First-principles data

According to PBE, trigonal YInAlN3 (P3m1) has a Voigt–Reuss–Hill shear modulus of 80.81 GPa, a Young's modulus E in the Hill approximation of 210.2 GPa, a C11 of 304.1 GPa, a C12 of 135.7 GPa and a C13 of 85.49 GPa.
According to SevenNet-l3i5 (machine-learned potential), Zn2ScAl3O8 (Cm) has a lowest optical-branch frequency at the BZ center (negative for an imaginary mode) of 107.0 1/cm.
At the PBEsol level, rock-salt ScSb (Fm-3m) (on the lattice of ScBi) shows a theoretical E_gap of 0.00 eV.
At the GFN1-xTB (tight binding) level, GaAlP2 (R3m) shows a relative energy vs. P-4m2 ordering of 3.857 meV per atom.
At the PBE level, orthorhombic YSc2In2N5 (Immm) (remark: doubtful) shows a static εr of 61.3.
At the WC level, CuAu-ordered InGaSb2 (P-4m2) (-4.5% biaxial strain in the (110) plane) shows a theoretical E_gap of 0.00 eV. As measured, unstrained Ga0.5In0.5Sb (alloy, F-43m) has a band gap of 0.34 eV.
According to PBE, Y2O3 (R-3c) has a CBM effective mass of 0.50 m_0.
According to MACE-MPA-0 (machine-learned potential), rhombohedral In3GaSb4 (R3m) has a cell volume per atom of 34.5 A^3/atom.
At the PBE level, TiWO5 (Pmn21) (+1% biaxial strain in the (001) plane) shows a maximum first-shell W–neighbour separation r_max of 2.227 Å and an εzz (z normal to the (001) plane) of -0.799 %.
According to LAK, hexagonal HfN (P6_3/mmc) (at 10 GPa) (remark: doubtful) has an average electron speed at the Fermi level of 5.282 10⁵ m/s.
According to LDA, tetragonal CsO2 (at 4 GPa) has a cell volume per atom of 18.6 A^3/atom. As measured, CsO2 (I4/mmm) at ambient pressure has a volume of 24.55 Å³/atom (diffraction).
At the MACE-MPA-0 (machine-learned potential) level, trigonal NiCoS2 (P-3m1) shows a lowest optical-branch frequency at the BZ center (negative for an imaginary mode) of 11.48 1/cm.
At the PBEsol level, tetragonal TaNbCo6 (P4/mmm) (+2% uniaxial strain along [100]) shows a c-axis length of 7.126 Å, a volumetric mass density of 11.22 g/cm³, a ⟨dNN⟩ of 2.519 Å, a minimum first-shell coordination distance d_min of Ta of 2.522 Å, a maximum first-shell Ta–neighbour separation r_max of 2.554 Å and an average lateral strain of -0.614 %.
According to HSE06@PBE, monoclinic HfZrSe4 (P2_1/m) has a theoretical direct gap Eg,dir of 1.636 eV.
According to r2SCAN, tetragonal RbSr3AsSe2 (P4/mmm) (-1% biaxial strain in the (001) plane) has a theoretical E_gap of 0.00 eV.
According to r2SCAN, trigonal CuInS2 (P3m1) (remark: doubtful: it includes the strain energy of another functional's geometry) has a formation enthalpy of -0.57 eV per atom. When CuInS2 (I-42d) is measured, the formation enthalpy is -222 kJ/mol (give or take 0.034, from 902 to 1,110 K, by Knudsen-cell mass spectrometry).
At the WC level, hexagonal Si3N4 (P6_3/m) (at 15 GPa, started as P63/m) shows a theoretical direct gap Eg,dir of 4.545 eV. Measurements on Si3N4 (c (cubic), Fd-3m) at ambient pressure find a band gap of 4.8 eV.
According to PBE, SiSe2 (I-42d) has a C33 of 35.48 GPa, a C44 of 22.05 GPa, a ν_VRH of 0.203, a longitudinal acoustic velocity (polycrystalline average) of 3.203 km s⁻¹, an isotropic aggregate VS of 1.956 km s⁻¹ and an elastic-constant Debye temperature TD of 213.1 K.
At the r2SCAN+rVV10 level, rhombohedral MnSnS3 (R3m) shows a total magnetic moment per atom of 0.62 μB per atom.
At the SCAN level, orthorhombic RbLiTa2O6 (Pmm2) shows a CBM effective mass of 0.49 m_0.
At the PBEsol level, trigonal Mn6O (P-31m) (+1% uniaxial strain along [0001]) shows an average lateral strain of -0.377 %.
At the PBE level, Al2B3N5 (Cm) (-3% biaxial strain in the (001) plane) shows a theoretical direct gap Eg,dir of 2.996 eV.
At the SevenNet-0 (machine-learned potential) level, tetragonal SrHfZn2 (P4/mmm) (+1% uniaxial strain along [001]) shows a strain energy per atom of 0.266 meV per atom and a uniaxial normal stress (compression negative) of 0.372 GPa.
According to PBE, Sn6SiO8 (P63mc) (+0.5% uniaxial strain along [0001]) has a length of lattice vector a of 7.399 Å, a c-axis length of 12.12 Å, a volumetric mass density of 5.019 g/cm³, a ⟨dNN⟩ of 1.958 Å, a minimum first-shell coordination distance d_min of Sn of 2.093 Å and a maximum first-shell Sn–neighbour separation r_max of 2.114 Å. In the lab, unstrained Sn6SiO8 (P63mc) shows a = 7.374, c = 11.96 Å (diffraction).
At the MACE-MPA-0 (machine-learned potential) level, rhombohedral ScY2InO6 (R3) shows a Voigt–Reuss–Hill shear modulus of 62.76 GPa, a Young's modulus E in the Hill approximation of 164.4 GPa, a C11 of 256.9 GPa, a C12 of 132.7 GPa, a C13 of 90.03 GPa and a C33 of 186.2 GPa.
At the PBEsol level, rhombohedral LiBiCl6 (R-3) (-1% uniaxial strain along [0001]) shows an average lateral strain of 0.429 %.
According to PBE+D3(BJ), monoclinic Al4S3Se3 (P2/m) (+0.75% uniaxial strain along [100]) has a length of lattice vector a of 6.204 Å, a b of 3.550 Å, a c-axis length of 9.000 Å, a volumetric mass density of 3.695 g/cm³, a ⟨dNN⟩ of 2.403 Å and a minimum first-shell coordination distance d_min of Se of 2.435 Å.
At the PBE+D3(BJ) level, rhombohedral GaAlN2 (R3m) shows a theoretical direct gap Eg,dir of 2.728 eV.
At the r2SCAN level, monoclinic PtNi2 (P2_1/m) (spins ferromagnetic) shows a cell volume per atom of 12.5 A^3/atom.
According to PET-MAD-S 1.6 (machine-learned potential), monoclinic GeSi3 (P2/m) (+1.6% biaxial strain in the (001) plane) has a cell volume per atom of 21.3 A^3/atom.
According to PBE, orthorhombic LaFeSn2 (Cmcm) has a cell volume per atom of 24.3 A^3/atom.
According to GFN1-xTB (tight binding), WZ GaAs (-0.75% uniaxial strain along [11-20]) (remark: without LO-TO splitting) has an ω_max(Γ) of 219 1/cm. Experimentally, GaAs (P63mc) has a highest zone-centre phonon of 267 cm⁻¹ (nanostructure, Raman scattering at room temperature).